First-principles data

LaIrH6 [R-3m] by DFT-PBEsol => C13 41.95 GPa, C33 118.3 GPa, C44 43.79 GPa, VRH Poisson's ratio 0.233, longitudinal wave speed c_L in a polycrystal 4.238 km s⁻¹, polycrystalline transverse sound velocity 2.502 km s⁻¹
TiMo5 [Cmmm, #65] by PET-OMat-S (machine-learned potential) => E_form -0.11 eV/atom
zinc blende Si0.5Ge0.5, +2.25% uniaxial strain along [110], other dimensions held by DD-r2SCANH => computed E_g 0.96 eV [expt.: Si0.5Ge0.5 (alloy, amorphous): optical gap 1.43 eV (film, hydrogenated a-Si,Ge:H, about 50 at.% Ge, magnetron sputtered, Tauc plot)]
TiV2Ga3 [Cmmm, #65], +2.4% uniaxial strain along [010] by DFT-r2SCAN => a-axis lattice constant 3.741 Å, lattice parameter b 11.57 Å, cell parameter along the c axis 3.977 Å, D_calc 6.923 g cm⁻³, average nearest-neighbor distance ⟨d_NN⟩ 2.655 Å, shortest Ga–neighbor distance in the first coordination shell 2.664 Å
rutile tin(IV) oxide, -3.6% biaxial strain in the (100) plane, other dimensions held by rigid-ion Morse (force field) => total energy per atom referenced to zero strain 51.91 meV per atom, avg. in-plane stress (+ = tension) -20.75 GPa
LaIrZn [P-6m2] by DFT-HSE06 (remark: without LO-TO splitting) => ω_max(Γ) 212 cm⁻¹
WNi4Al3 [I4/mmm] by r2SCAN+rVV10 => average volume per atom 12.2 Å^3/atom
zinc-blende CdTe [F-43m] by DFT-PBEsol => average volume per atom 34.2 Å^3/atom [expt.: volume 34.01 Å³/atom (diffraction)]
Al3BP4 [R3m, #160] by DFT-PBEsol => lowest zone-center optical phonon frequency (negative if imaginary) 78.77 cm⁻¹
Nb3Rh [Fm-3m, #225] by DFT-HSE06 (remark: doubtful) => avg. Fermi velocity v_F 4.165 10⁵ m/s
Ba3HfZrTiO9 [P3m1, #156], +1% biaxial strain in the (0001) plane by vdW-DF2 => average volume per atom 15.1 Å^3/atom
In3AlSbP3 [Pmm2, #25] by r2SCAN0+SOC => computed direct gap E_g,dir 2.071 eV
CdHgZn2S4 [R3m], -3% uniaxial strain along [11-20] by DFT (LDA) => computed direct gap E_g,dir 0.408 eV
BaSrTa2N2O4 [I4mm] by HISS => computed direct gap E_g,dir 3.287 eV [expt.: BaSrTa2N2O4 (alloy, Pm-3m): band gap 1.95 eV (diffuse reflectance)]
LaCo2Ga2B [P4/mmm, #123], +3.38% shear strain between [100] and [001] by SCAN+rVV10 => DOS near E_F (about ±0.2 eV) 0.415 states/eV per atom, spin polarization near E_F 41.10 %, maximum atom-resolved spin moment 0.912 Bohr magnetons
Cd2Hg2SeTe3 [P3m1, #156] by DFT-r2SCAN => average volume per atom 33.9 Å^3/atom
open-framework Si (Si24) [Cmcm], -1.6% uniaxial strain along [010] by DFT (LDA) => average volume per atom 21.0 Å^3/atom [expt.: unstrained Si (Fd-3m): volume 20.02 Å³/atom (298 K, diffraction)]
LaScGa2 [P4/mmm, #123], -0.5% uniaxial strain along [001] by DFT-HSE06 => lowest zone-center optical phonon frequency (negative if imaginary) 86.16 cm⁻¹
KGaH2 [Cmcm, #63] by DFT-PBEsol => lowest zone-center optical phonon frequency (negative if imaginary) 85.01 cm⁻¹
MgCd2HgSe4 [Amm2] by HSE03 => computed E_g 1.10 eV
MgHgS2 [Pmc21] by DFT-r2SCAN => hole conductivity effective mass (directional harmonic mean) 0.566 mₑ
In6AlAs7 [R3m] by DFT-r2SCAN => D_calc 5.321 g cm⁻³, average nearest-neighbor distance ⟨d_NN⟩ 2.600 Å, a-axis lattice constant 4.275 Å, cell parameter along the c axis 73.36 Å, mean bond length between the As site and its 4 nearest neighbours 2.619 Å
ε-tantalum(III) nitride [P-62m, #189], -1.6% biaxial strain in the (0001) plane by r2SCAN+D3(BJ)+SOC => average volume per atom 11.0 Å^3/atom [expt.: unstrained TaN (P-62m): volume 11.34 Å³/atom (diffraction)]
CaIn3Pd4 [Im-3m, #229] by PET-OMAD-S (machine-learned potential) => Voigt–Reuss–Hill shear modulus 32.47 GPa, VRH Young's modulus 88.73 GPa, maximum phonon frequency at Γ (simulation cell) 236.3 cm⁻¹, CaPd–InPd mixing energy (Pm-3m endmembers as reference) -50.08 meV per atom, VRH Poisson's ratio 0.366, longitudinal wave speed c_L in a polycrystal 4.024 km s⁻¹
Au2CuSbSe4 [I-42m] by DFT-HSE06 => computed E_g 0.00 eV
SrGaAlSe4 [P4/nbm, #125] by PET-OMat-S (machine-learned potential) => average volume per atom 27.8 Å^3/atom
CdZn2SSe2 [Cm] by DFT-PBEsol (remark: doubtful) => static dielectric constant κ 10.4
Ru6Ge2Si [P-6, #174] by DFT-PBEsol => E_form -0.08 eV/atom
Cs2H2FCl3 [Fmm2, #42] by PET-MAD-S 1.6+D3(BJ) (machine-learned potential) => E_form -1.75 eV/atom
Ti2FeIr2PdAl2 [P-4m2] by WC => net spin moment 0.07 μB per atom
ZrGe2S5Te [Cm] by HISS (remark: doubtful: it includes the strain energy of another functional's geometry) => Ge3S5Te–Zr3S5Te mixing energy (P31m endmembers as reference) 35.07 meV per atom
NaAlSe2O8 [C2/m, #12] by DFT-PBEsol => E_form -1.39 eV/atom